Calculated properties

* Cu2PbO2 in C2/c: revPBE calculated min. direct gap 0.858 eV [experiment: band gap = 1.7 eV (powder, optical measurement)]
* anatase titanium dioxide, at 12 GPa: GW (G₀W₀@PBE) calculated min. direct gap 4.027 eV [experiment: TiO2 (anatase, I41/amd) at ambient pressure: smallest direct gap = 3.5 eV]
* Tl3SbS3 in R3m, rhombohedral, [0001]–[1-100] shear strain: +4.5%: GW (G₀W₀@PBEsol) calculated min. direct gap 1.678 eV
* zincblende aluminum arsenide in F-43m, cubic, biaxially strained by +1% in the (111) plane: HSE06@PBE calculated min. direct gap 2.340 eV [experiment: unstrained AlAs (F-43m): smallest direct gap = 3.13 eV (Gamma-Gamma)]
* InBiS2 in P3m1, trigonal, at 1.5 GPa: GW (G₀W₀@PBE) calculated min. direct gap 1.949 eV
* Mg2ZnO3 in P-3m1, +3% uniaxial strain along [0001], other dimensions held: LDA calculated min. direct gap 2.668 eV
* ordered Ga0.25Al0.75P0.75As0.25 in Cm, monoclinic: HSE06@PBE calculated min. direct gap 2.436 eV
* germanium nitride in I-43d, cubic: r2SCAN calculated min. direct gap 2.392 eV